HgCd2Se2Te (Imm2) was studied in PBEsol+D3, where its formation energy per atom equals -0.31 eV atom⁻¹.
Within mBEEF, Cu3Ni4Mn (P4/mmm) (remark: doubtful: it includes the strain energy of another functional's geometry) is found to have a formation energy per atom of -0.01 eV atom⁻¹.
Within LDA, ordered Pb2CdSe1.5S1.5 (Pmmn) (SL with (m, n) = (2, 2)) (remark: doubtful: it includes the strain energy of another functional's geometry) is found to have a formation energy per atom of -0.59 eV atom⁻¹.
CuRhTi (Cmcm) was studied in SevenNet-0 (machine-learned potential) (remark: doubtful: it relaxed to a cell whose proportions differ from the given one's by over 8%), where its formation energy per atom equals -0.56 eV atom⁻¹.
ZrCeSr2N4 (P2/m) (SL with (m, n) = (1, 1)) was studied in SCAN+rVV10 (remark: doubtful: it includes the strain energy of another functional's geometry), where its formation energy per atom equals -1.57 eV atom⁻¹.
Experiment gives GaCo2Fe (Fm-3m) a formation enthalpy of -103 kJ/mol, or -0.267 eV per atom (give or take 0.027, at 298 K, by direct synthesis calorimetry). Within MACE-MPA-0 (machine-learned potential), Heusler GaCo2Fe is found to have a formation energy per atom of -0.23 eV atom⁻¹.
LiBSe2 (I-42d) was studied in r2SCAN, where its formation energy per atom equals -0.68 eV atom⁻¹.
Within LDA, ordered Zr0.5Ti0.5Si0.5Ge0.5 (Pmm2) (SL with (m, n) = (2, 2)) is found to have a formation energy per atom of -0.60 eV atom⁻¹.